Simulation summary

| compound | space group | system | method | remark | result | measured |
|---|---|---|---|---|---|---|
| Ga3PAsSb | Imm2 | - | HSE | - | calculated Eg^dir 1.179 eV | - |
| Sr2PbTiO6 | P4/mmm | - | AM05 | without LO-TO splitting | highest optical phonon frequency at Γ 785 cm-1 | - |
| AlZrCN | P4/mmm | +0.75% biaxial strain in the (001) plane | GGA-PBE | without LO-TO splitting | highest optical phonon frequency at Γ 596 cm-1 | - |
| Sc5InN6 | C2/m | (001)-plane biaxial strain: -1.6% | MACE-MPA-0+D3(BJ) (machine-learned potential) | - | volume 11.1 Å3/atom | - |
| NaInO2 | R-3m | - | GGA-PBE | - | electron effective mass 0.27 m_e | - |
| AgInBi2 | P-6m2 | on the lattice of AgInSn2 | r²SCAN | doubtful | N(E) within ~0.2 eV of EF 0.489 states/eV per atom | - |
| tetragonal SrSi2 | - | ε_[001] = +2.4%, uniaxial | r²SCAN | - | volume 23.1 Å3/atom | unstrained SrSi2 (I41/amd): volume = 22.63 Å³/atom (diffraction) |
| ordered Cd0.5Hg0.5I2 | P-4m2 | - | PBE+D3(BJ) | - | unit-cell parameter a 4.401 angstrom; c lattice constant 12.47 angstrom; crystallographic density Dx 5.641 g cm⁻³; mean nearest-neighbour distance 2.826 angstrom | - |